Calculated properties

h-boron nitride (P6_3/mmc), +0.75% biaxial strain in the (0001) plane
functional: GFN1-xTB (tight binding)
cell volume per atom: 9.3 A^3/atom
experimental value: unstrained BN (P63/mmc): volume = 9.04 Å³/atom (diffraction)

tetragonal calcium titanate
functional: LDA
cell volume per atom: 10.8 A^3/atom
experimental value: volume = 11.76 Å³/atom (298 K, diffraction)

cubic ordered Al0.25In0.75As (P-43m)
functional: vdW-DF-C09
cell volume per atom: 27.3 A^3/atom

tetragonal Ba3ZrSn2O9 (P4/mmm)
functional: PBEsol
cell volume per atom: 14.2 A^3/atom

FeCoB2 (Pmn21)
functional: MACE-MPA-0 (machine-learned potential)
cell volume per atom: 7.7 A^3/atom

Nb2CSn MAX phase
functional: PET-OMat-S (machine-learned potential)
remark: without LO-TO splitting
maximum zone-center phonon frequency (no LO-TO splitting): 601 cm^-1

cubic KSbO3 (potassium metaantimonate) (Fd-3m)
functional: PET-OMAD-S (machine-learned potential)
energy per atom referenced to the R-3 structure: 28.27 meV per atom

Y2ScInN4 (I-4m2), +4.5% biaxial strain in the (001) plane, other dimensions held
functional: PBE
remark: without LO-TO splitting
maximum zone-center phonon frequency (no LO-TO splitting): 457 cm^-1

Mn3FeSi4 (R3), +4.5% shear strain between [1-100] and [0001]
functional: LDA
total magnetic moment per atom: 0.35 Bohr magnetons per atom

tetragonal SiO2 (silica) (I4/mmm), at 9 GPa
functional: PBE
calculated band gap: 5.46 eV
experimental value: SiO2 (amorphous) at ambient pressure: band gap = 9.1 eV

triclinic Li2H6SeSO10 (P1)
functional: PBEsol
lowest q = 0 optical phonon frequency ν_opt (minus sign if imaginary): 55.80 cm^-1
average high-frequency dielectric constant: 2.501
long-wavelength refractive index n∞ averaged over polarisation directions: 1.581

CuPt-ordered Ga0.5Al0.5As (R3m)
functional: HSE06@PBE
calculated Eg^dir: 1.324 eV

orthorhombic ordered Cd0.25Zn0.5Hg0.25Se0.5Te0.5 (Cmm2), +6.75% shear strain between [010] and [100]
functional: Stillinger-Weber (force field)
E(ε) − E(0): 7.693 meV per atom
σ_shear: 1.298 GPa

ZnGeP2 (I-42d), on the lattice of CdGeP2
functional: HSE06@PBE
calculated band gap: 1.33 eV
experimental value: unstrained ZnGeP2 (chalcopyrite, I-42d): band gap = 2.2 eV (298 K)

LiAgFeO2 (C2/c)
functional: PBE+U
cell volume per atom: 15.5 A^3/atom

Pt3TeSSe4, atomically thin sheet, -0.8% uniaxial strain along a shortest lattice vector
functional: HSE06@PBE
remark: doubtful
ionization potential (IP): 5.92 eV

rock-salt lanthanum arsenide
functional: PBE
a-axis length: 6.195 Å
crystallographic density Dx: 5.973 g/cm^3
average nearest-neighbor distance ⟨dNN⟩: 3.098 Å
shortest La nearest-neighbour distance: 3.098 Å
distance from lanthanum to the furthest atom in its first coordination sphere: 3.098 Å
experimental value: a = 6.13 Å (NaCl type (B1))

cubic double perovskite strontium gallium tantalate, +1% biaxial strain in the (110) plane
functional: PBEsol
E(ε) − E(0): 2.354 meV per atom
average in-plane normal stress (+ tensile, − compressive): 3.273 GPa

monoclinic Mg2CdSn5Se8 (Pm)
functional: rev-vdW-DF2
shortest Cd nearest-neighbour distance: 2.596 Å
distance from cadmium to the furthest atom in its first coordination sphere: 2.751 Å

2H-aluminum nitride, -4.5% biaxial strain in the (11-20) plane, other dimensions held
functional: PBEsol0
calculated Eg^dir: 6.781 eV
experimental value: unstrained AlN (P63mc): band gap = 6.0 eV (direct)

trigonal Ti3Se5Te (P3m1), on the lattice of Hf3Se5Te
functional: r2SCAN+D3(BJ)
calculated band gap: 0.00 eV

Sc2SeTe2, atomically thin sheet, +2.4% uniaxial strain in its plane, at right angles to a shortest lattice vector
functional: PBEsol
EA: 4.77 eV

monoclinic Fe2CoCu (P2/m), +3.6% biaxial strain in the (001) plane, other dimensions held
functional: CHGNet 0.3.0 (machine-learned potential)
E(ε) − E(0): 26.10 meV per atom
average in-plane normal stress (+ tensile, − compressive): 9.273 GPa

Ni6MoSi6 (P6/mmm), -1.2% biaxial strain in the (0001) plane
functional: MACE-MPA-0 (machine-learned potential)
remark: without LO-TO splitting
maximum zone-center phonon frequency (no LO-TO splitting): 462 cm^-1

orthorhombic Al2B2N3P (Pmm2)
functional: HSE06@PBE
calculated band gap: 2.25 eV

trigonal ScIn3O6 (P-3m1)
functional: PBE
a-axis length: 3.543 Å
unit-cell edge length c: 12.55 Å
crystallographic density Dx: 5.905 g/cm^3
average nearest-neighbor distance ⟨dNN⟩: 2.143 Å

monoclinic ordered CdS0.5Se0.5 (Cm), Cm order with 50% unlike pairs
functional: HSE06@PBE
remark: doubtful: the k-mesh, or the interpolation on it, may be too coarse
calculated band gap: 1.64 eV

AuSe3 (P4/mmm)
functional: PBE+D4
cell volume per atom: 21.6 A^3/atom

δ-titanium hydride, at 3 GPa
functional: rev-vdW-DF2
cell volume per atom: 7.0 A^3/atom
experimental value: TiH2 (Fm-3m) at ambient pressure: volume = 7.25 Å³/atom (diffraction)

orthorhombic SnSi2 (Imma), +3% shear strain between [100] and [001]
functional: PBEsol
calculated band gap: 0.00 eV

orthorhombic ordered W0.5Mo0.5O3 (Pmma), Pmma order with 33% unlike pairs
functional: PBEsol
cell volume per atom: 13.9 A^3/atom

tetragonal Ba2TiSnO6 (P4/mmm), at 4 GPa
functional: PET-OMAD-S (machine-learned potential)
cell volume per atom: 13.0 A^3/atom